DFT results

Formula & Space group & Case & Theory & Calculated electronic band gap [eV] & experiment \\
\hline
ZrTaN3(001) slab & Pnma & 12.0 Å slab & r²SCAN+rVV10+SOC & 0.55 & - \\
Ni4CuRhAl8 & Cmmm & - & DFT-HSE06 & 0.00 & - \\
RuNi2Cu2Al5 & - & thin (110)-oriented layer, ~8 Å thick, indexed on the ordered crystal's axes & HSE12s & 0.00 & - \\
RhCu5 & R32 & - & DFT-PBEsol & 0.00 & - \\
AgZn2Ga(110) slab & P4/mmm & 7.2 Å slab & HISS & 0.00 & - \\
ordered GaTe0.5Se0.5 & P6_3mc & - & evGW0@r²SCAN & 1.62 & GaTe0.5Se0.5 (alloy, monoclinic, C2/m): band gap = 1.8 eV (nanostructure, photoluminescence) \\
Mg2HfGa5(100) slab & I4/mmm & 6.0 Å slab & HISS & 0.00 & - \\
Mg3YCu3 & - & thin (0001)-oriented layer, ~9 Å thick, indexed on the ordered crystal's axes & DFT-HSE06 & 0.00 & - \\
RbO2F2(100) slab & C2/m & 10.0 Å slab & DFT (LDA) & 0.00 & - \\
Hf4MnRh3(110) slab & P4/mmm & 9.1 Å slab & DFT-HSE06 & 0.00 & - \\
HfWS4 & P21 & (100) surface, 5.6 Å film & DFT-HSE06 & 0.00 & - \\
Cs3Rb2I5 & C2/m & (100) surface, 15.3 Å film & mBEEF & 3.47 & - \\
MnNiF6 & R-3 & (11-20) surface, 12.4 Å film & DFT-HSE06 & 0.47 & - \\
BaSr2In3 & - & thin (101)-oriented layer, film thickness ~8 Å, {310}-oriented with respect to the parent cubic axes, Ga in place of the outermost In & HSE12s & 0.00 & - \\
Cd4HgS2Se3 & R3m & - & TASK & 1.18 & - \\
Cd4HgSTe4(11-20) slab & R3m & 6.8 Å slab & HISS & 2.32 & - \\